Compound  Symmetry  System  Functional  Remark  Formation energy [eV atom⁻¹]  measured
monoclinic Mn6Rb2O13  #12  -  PBE+U  -  -1.77  -
trigonal ordered GaP0.25As0.5Sb0.25  #156  -  PET-MAD-S 1.6 (machine-learned potential)  -  -0.36  -
hexagonal Ga2Ca  #191  initial space group P-3m1  PET-MAD-S 1.6 (machine-learned potential)  doubtful: it relaxed to a cell whose proportions differ from the given one's by over 8%  -0.60  Ga2Ca (P63/mmc): formation enthalpy -116 kJ/mol, or -0.402 eV per atom (give or take 0.05, at 298 K, by liquid-gallium solution calorimetry)
orthorhombic ordered W0.5Mo0.5Se2  #51  -  r²SCAN+rVV10  doubtful: it includes the strain energy of another functional's geometry  -0.68  -
monoclinic In6Te7  #11  -  PET-OMAD-S (machine-learned potential)  -  -0.25  -
monoclinic Cd3Se3O10  #4  -  MACE-MPA-0+D3(BJ) (machine-learned potential)  -  -1.16  -
trigonal Ge3PbC4  #156  -  PBEsol  doubtful: it includes the strain energy of another functional's geometry  1.23  -
monoclinic FeMgSe2  #8  -  PET-OMat-S (machine-learned potential)  -  -0.58  -
cubic Fe2Mo4C  #227  -  PBE  -  -0.04  -
tetragonal RuHfSr3O7  #107  -  SevenNet-0 (machine-learned potential)  -  -2.62  -
monoclinic NbTa2C3  #15  -  PET-OMat-S (machine-learned potential)  -  -0.60  -
orthorhombic Fe4Sm3Si4  #71  -  PBE  -  -0.48  -